- C₆H₁₄Fe₂N₄O₄Te₂ (space group P1̄): mTASK hole effective mass (harmonic mean over directions) 2.515 m₀
- InSiTe₃, atomically thin sheet, both in-plane lattice constants changed by -3%: hybrid DFT (HSE06) calculated band-gap energy 1.43 eV
- CrPt₂ (space group Cm): PBEsol+DMFT max. long-lived d moment (PM state) 2.752 μB, largest equal-time local magnetic moment of any d shell 3.241 μB
- Sr₂PbH₈ (space group C2/m), fixed Sr₂SnH₈ cell: GW (G0W0 from r2SCAN) calculated band-gap energy 2.78 eV
- Hf₂NbSe₂Te₄ (space group P3m1), +4.5% equibiaxial strain in (0001): MN12-SX density of states N(E) averaged over approximately E_F ± 0.2 eV 0.205 states/eV per atom
- FeMgIn₃ (space group Pm3̄m): GW (G0W0 from PBEsol) (remark: not the ground state; doubtful) calculated band-gap energy 0.00 eV
- Mg5Ir6Al (space group Immm): vdW-DF-cx V/N 14.5 A^3/atom
- CoPd₇ (space group Fm3̄m), fixed CoFe₇ cell: PBEsol+DMFT calculated band-gap energy 0.00 eV
- CaNiSi₂ (space group P6₃/mmc), -1% strain applied along the [0001] axis: hybrid DFT (HSE06) density of states N(E) averaged over approximately E_F ± 0.2 eV 0.246 states/eV per atom, energy difference ΔE with respect to the unstrained lattice 0.594 meV per atom, stress along the uniaxial loading direction (positive for tension) -0.739 GPa
- beta-tetrathiafulvalene (C₆H₄S₄), P = 4 GPa: rVV10 (remark: without LO-TO splitting) top zone-centre optical mode 3187 cm^-1
- Ta₄SnC₂Te (space group P6̄m2): PET-MAD-S 1.6 (machine-learned potential) Hill-averaged shear modulus G_H 78.68 GPa, Young's modulus (Voigt–Reuss–Hill average) 203.8 GPa, elastic modulus C11 249.4 GPa, elastic modulus C12 100.1 GPa, elastic modulus C13 124.8 GPa, elastic modulus C33 306.3 GPa
- Sc₅Co₄Sb (space group P4/mmm), ferromagnetic configuration: DFT (r2SCAN) (remark: doubtful) V/N 17.2 A^3/atom
- Ti₂Cu₃ (space group Cmcm): EAM (force field) (remark: doubtful: it relaxed to a cell whose proportions differ from the given one's by over 8%; without LO-TO splitting) top zone-centre optical mode 286 cm^-1
- CdSc₂O₄ (space group P4̄2m): TM V/N 16.6 A^3/atom
- La₈P₂Te₄SeS (space group C2/m): DFT (PBEsol) density of states N(E) averaged over approximately E_F ± 0.4 eV 0.464 states/eV per atom, Hill-averaged shear modulus G_H 36.43 GPa, Young's modulus (Voigt–Reuss–Hill average) 93.07 GPa, Poisson's ratio (Voigt–Reuss–Hill average) 0.278, longitudinal sound velocity v_l (polycrystalline) 4.314 km s⁻¹, transverse sound velocity v_t of the polycrystalline aggregate 2.394 km s⁻¹
- C₂₀H₁₈ (space group C2): rVV10 (remark: without LO-TO splitting) top zone-centre optical mode 3106 cm^-1
- β-Mn-type Mo₃Al₂C, -0.8% strain applied along the [111] axis: DFT (r2SCAN) (remark: doubtful: a reported test of magnetic order or of stability may not show what is said of it) longest center-to-vertex distance in the Al coordination polyhedron 2.971 Å
- LaCoSb (space group I4₁md): DFT (PBEsol) (remark: without LO-TO splitting) top zone-centre optical mode 254 cm^-1
- LaCoGe (space group P4/nmm), -2.25% biaxial strain in the (001) plane, other dimensions held: rVV10 (remark: doubtful) energy difference ΔE with respect to the unstrained lattice 12.36 meV per atom
- Sc4SiGeO10 (space group I-4m2), +1.5% shear strain between [110] and [001]: hybrid DFT (HSE06) calculated band-gap energy 4.59 eV
- Ta₃Ir₂ (space group P4/mmm): BLYP density of states N(E) averaged over approximately E_F ± 0.2 eV 0.913 states/eV per atom
- TiCr₅Ga₂ (space group P4̄m2), -1.5% strain applied along the [100] axis: DFT (PBEsol) density of states N(E) averaged over approximately E_F ± 0.2 eV 0.749 states/eV per atom, energy difference ΔE with respect to the unstrained lattice 2.546 meV per atom, stress along the uniaxial loading direction (positive for tension) -4.757 GPa
- BaCa₂Sn₄ (space group Immm): hybrid DFT (HSE06) bulk modulus K 36 GPa
- ScAlCl6, sheet, +0.75% biaxial strain in its plane: DFT (LDA) VBM depth below vacuum 8.24 eV
- CoPt₄Ni₃Si₄ (space group Pm), under biaxial strain of +3% in the (001) plane, other dimensions fixed: DFT (PBEsol) density of states N(E) averaged over approximately E_F ± 0.4 eV 0.357 states/eV per atom, energy difference ΔE with respect to the unstrained lattice 31.65 meV per atom, average of the two in-plane principal stresses (tension taken as positive) 12.53 GPa
- Ta₂Nb₂SiC₂ (space group R3m), -1.2% equibiaxial strain in (0001): DFT (r2SCAN) lattice constant a 3.078 Å, lattice parameter c 35.51 Å, density 10.26 g/cc, ⟨d_NN⟩ 2.259 Å, shortest C–X distance (X in the first shell) 2.166 Å, longest center-to-vertex distance in the C coordination polyhedron 2.181 Å
- Li2CN2 (space group I4/mmm): TPSS calculated band-gap energy 4.23 eV
- In₂Al₅P₇ (space group R3m): DFT (LDA) calculated smallest valence-to-conduction band gap at the same k-point 1.829 eV
- Ni₅AgIn₉ (space group P31m): HSE12s density of states N(E) averaged over approximately E_F ± 0.4 eV 0.232 states/eV per atom
- Al₇As₃Sb₄ (space group R3m): SevenNet-l3i5 (machine-learned potential) V/N 27.3 A^3/atom
- Zr₄Nb₅ (space group P3̄m1): DFT (PBEsol) density of states N(E) averaged over approximately E_F ± 0.2 eV 1.292 states/eV per atom, Hill-averaged shear modulus G_H 37.84 GPa, Young's modulus (Voigt–Reuss–Hill average) 103.5 GPa, elastic modulus C11 178.1 GPa, elastic modulus C12 90.07 GPa, elastic modulus C13 108.4 GPa
- Sc₅Pb₃ (space group P6₃/mcm): DFT (r2SCAN) lattice constant a 8.517 Å, lattice parameter c 6.193 Å, density 7.224 g/cc, ⟨d_NN⟩ 2.949 Å; vs lab value: a = 8.467, c = 6.158 Å (diffraction)